First-principles data

* CaTaNbO6 [Cm, No. 8]: DFT (PBEsol) bulk modulus 102 GPa
* ErAuCu4 [F-43m], +1.2% biaxial strain in the (001) plane: CHGNet 0.3.0 (machine-learned potential) volume per atom 15.0 Å³ per atom
* BeZnPbTe3 [Cc, No. 9]: hybrid DFT (HSE06) mean distance between the lead site and the 4 closest atoms 3.132 Å
* Mo4AlC2As [P-6m2, No. 187], lattice parameters set to Nb4AlC2As values: HISS+SOC theoretical energy gap 0.00 eV
* ReB2-type ruthenium diboride: mBEEF volume per atom 8.7 Å³ per atom; vs measured: RuB2 (Pmmn): volume 8.97 Å³/atom (diffraction)
* ordered Si0.5Ge0.5 [P-3m1, No. 164]: DFT (PBEsol) (remark: doubtful: the gap is so narrow that the bands may be crossed or inverted) theoretical energy gap 0.06 eV; vs measured: Si0.5Ge0.5 (alloy, amorphous): optical gap 1.43 eV (film, hydrogenated a-Si,Ge:H, about 50 at.% Ge, magnetron sputtered, Tauc plot)
* YCo2SiAs [Fmm2, No. 42]: r2SCAN+rVV10 theoretical energy gap 0.00 eV
* wolframite-type nickel molybdate, under biaxial strain of -3% in the (001) plane, other dimensions fixed: MACE-MPA-0+D3(BJ) (machine-learned potential) (remark: not the ground state; without LO-TO splitting) highest-frequency Γ mode without LO–TO splitting 870 1/cm; vs measured: unstrained NiMoO4 (P2/c): highest zone-centre phonon 852 cm⁻¹ (polycrystal, 295 K, Raman spectroscopy)
* Ge3C [P6_3mc, No. 186]: DFT (PBEsol) Debye temperature ΘD from the average sound velocity 379.8 K
* GaCl2Br [C2/m, No. 12], pressurized to 3 GPa: DFT (r2SCAN) theoretical energy gap 4.23 eV
* LiCdTeI [R3m]: DFT (PBEsol) volume per atom 33.5 Å³ per atom
* Ti2HgBr4 [C2/m, No. 12]: DFT (r2SCAN) mean Br–neighbor distance (3 nearest neighbors) 2.653 Å
* BaMg2O3 [Immm]: hybrid DFT (HSE06) theoretical direct gap Eg,dir 4.921 eV
* ordered In0.25Al0.75P0.5Sb0.5 [R3m, No. 160], under biaxial strain of +1% in the (0001) plane: hybrid DFT (HSE06) theoretical energy gap 1.13 eV
* alpha-tin(II) sulfide [Pnma, No. 62], pressurized to 1.5 GPa: r2SCAN-L theoretical energy gap 0.96 eV; vs measured: SnS (Pnma) at ambient pressure: band gap 1.01 eV (powder, diffuse reflectance spectroscopy)
* ordered TaZrGe0.5Si0.5 [P4mm, No. 99], lattice parameters set to Ta2V2GeSi values: PET-MAD-S 1.6 (machine-learned potential) min. optical phonon freq. at Γ (imag. as negative) 97.05 1/cm
* VNIF3 [P-1, No. 2]: rVV10 polycrystalline shear modulus in the Voigt-Reuss-Hill approximation 8.88 GPa, Young's modulus (Voigt–Reuss–Hill average) 23.24 GPa, νH 0.308
* CsNdS2 [P6_3/mmc, No. 194], under biaxial strain of +3% in the (0001) plane: DFT (PBEsol) lattice parameter a 4.285 Å, unit-cell edge length c 15.48 Å, D_calc 4.606 g cm⁻³, average nearest-neighbour interatomic distance 3.006 Å, distance from sulfur to the closest atom in its first coordination shell 2.843 Å, d_max from S to its first coordination shell 2.843 Å; vs measured: unstrained CsNdS2 (P63/mmc): a = 4.205 Å
* Ta5V [P4/mmm, No. 123], +1.5% [110] uniaxial strain: DFT (r2SCAN) min. optical phonon freq. at Γ (imag. as negative) 54.13 1/cm
* SrPtAgGe2 [I-4m2, No. 119]: hybrid DFT (HSE06) density of states within about 0.2 eV of the Fermi energy 0.383 states/eV per atom, polycrystalline shear modulus in the Voigt-Reuss-Hill approximation 36.23 GPa, Young's modulus (Voigt–Reuss–Hill average) 95.01 GPa, C11 143.9 GPa, C12 38.65 GPa, C13 65.30 GPa
* Sc4SiSe3 [I4/mmm, No. 139], -2% [100] uniaxial strain: DFT (PBEsol) volume per atom 19.4 Å³ per atom
* elpasolite Cs2KInF6: DFT-LDA volume per atom 18.2 Å³ per atom
* Hf2CSe MAX phase: DFT (PBEsol) C33 329.0 GPa, C44 148.6 GPa, νH 0.211, longitudinal sound speed in the polycrystalline material 5.310 km/s, transverse wave speed cT in a polycrystalline solid 3.212 km/s, Debye temperature ΘD from the average sound velocity 424.5 K
* Mg6HfZr2In3 [C2/m, No. 12]: DFT (PBEsol) volume per atom 20.8 Å³ per atom